Simulation summary

- CeTi2Ga2Sb (space group P4mm): DFT (PBE) spin polarisation near the Fermi level 45.33 %, maximum site-projected spin moment 0.733 μ_B
- Co4Ni3Cu (space group Pmmm): DFT (r2SCAN) calculated bandgap 0.00 eV
- In4GaAlN6 (space group P3m1): PET-OMat-S (machine-learned potential) G_Hill 66.13 GPa, Young's modulus E in the Hill approximation 170.3 GPa, single-crystal elastic constant C11 222.9 GPa, single-crystal elastic constant C12 89.67 GPa, single-crystal elastic constant C13 78.97 GPa, single-crystal elastic constant C33 262.6 GPa
- Mg4NSbCl2 (space group I-4m2): DFT (PBEsol) E_form -0.86 eV atom⁻¹
- MoSSe (space group P-6m2), +6.75% [11-20]/[1-100] shear strain: SevenNet-0+D3(BJ) (machine-learned potential) (remark: without LO-TO splitting) ω_max(Γ) 431 cm⁻¹; vs experiment: MoSSe (Janus 2H-type monolayer, P3m1): highest zone-centre phonon 444 cm⁻¹ (monolayer, 10 K, Raman)
- nickel(II) oxide (NiO), nanosheet: DFT-LDA E_vac − EF 5.30 eV
- 3C-silicon carbide, -3% (110) biaxial strain: PBE+D4 E_strain 34.04 meV/atom, direction-averaged in-plane stress σip (positive for tension) -18.53 GPa
- zirconium diselenide (ZrSe2) (space group P4_2/nmc): DFT (r2SCAN) calculated bandgap 0.76 eV; vs experiment: ZrSe2 (1T, P-3m1): band gap 1.1 eV
- Zr2Ti2CrN5 (space group Immm): WC net spin moment 0.26 μB/atom
- NaFeSn2O6 (space group C2/c), spins alternating (001) planes: DFT (PBEsol) net spin moment 0.00 μB/atom
- GeSiN2O (space group P2_1), -1.5% (010) biaxial strain: DFT (PBEsol) lowest Γ-point phonon frequency excluding acoustic modes (imaginary reported as negative) 159.0 cm⁻¹, mean electronic dielectric constant ε∞ 3.740, static refractive index n(0) averaged over directions 1.934
- ZrAlB4 (space group Pmmm), -1% biaxial strain in the (001) plane: DFT-LDA near-Fermi-level density of states (DOS, window half-width ≈ 0.2 eV) 0.147 states/eV per atom, E_strain 2.992 meV/atom, direction-averaged in-plane stress σip (positive for tension) -5.531 GPa
- Pb3ZrTi2O9 (space group Cm), +1% (001) biaxial strain: DFT (PBEsol) distance from zirconium to the furthest atom in its first coordination sphere 2.312 Å, lattice strain Δd/d0 of the (001) planes -0.541 %
- TaCu (space group Pm-3m): PET-OMat-S (machine-learned potential) E_form 0.19 eV atom⁻¹
- Sc2Nb2AuCu (space group Cm), +0.75% (001) biaxial strain: DFT (PBEsol) calculated bandgap 0.00 eV
- PtNi7Si4 (space group P-3m1), under 5 GPa pressure: MS2 near-Fermi-level density of states (DOS, window half-width ≈ 0.4 eV) 0.456 states/eV per atom
- HfZrO4 (space group P-4m2), -1.2% biaxial strain in the (001) plane: DFT (PBEsol) lattice strain Δd/d0 of the (001) planes 0.548 %
- RbPbI2Br (space group Pmmm), initially P21/m: PET-OMat-S (machine-learned potential) volume per atom 46.5 A^3/atom
- BiGaSe2Te (space group R3m): DFT-LDA volume per atom 25.9 A^3/atom
- titanium orthosilicate (TiSiO4) (space group P6_3mc): DFT (PBEsol) volume per atom 20.8 A^3/atom
- YInGa2O6 (space group R3), with the lattice vectors of ScInGa2O6: DFT (PBEsol) lowest Γ-point phonon frequency excluding acoustic modes (imaginary reported as negative) 139.7 cm⁻¹, mean electronic dielectric constant ε∞ 4.393, static refractive index n(0) averaged over directions 2.096, birefringence Δn (ne − no) -0.063
- Ag2CuAl (space group P-6m2), under 4 GPa pressure: DFT (PBE) near-Fermi-level density of states (DOS, window half-width ≈ 0.2 eV) 0.209 states/eV per atom
- B2 TiRu (space group Pm-3m), +3% strain applied along the [001] axis: DFT (PBEsol) volume per atom 14.3 A^3/atom; vs experiment: unstrained TiRu (Pm-3m): volume 14.42 Å³/atom (diffraction)
- Pb3GeSn2 (space group P3m1), under 4 GPa pressure: DFT (r2SCAN) near-Fermi-level density of states (DOS, window half-width ≈ 0.2 eV) 0.153 states/eV per atom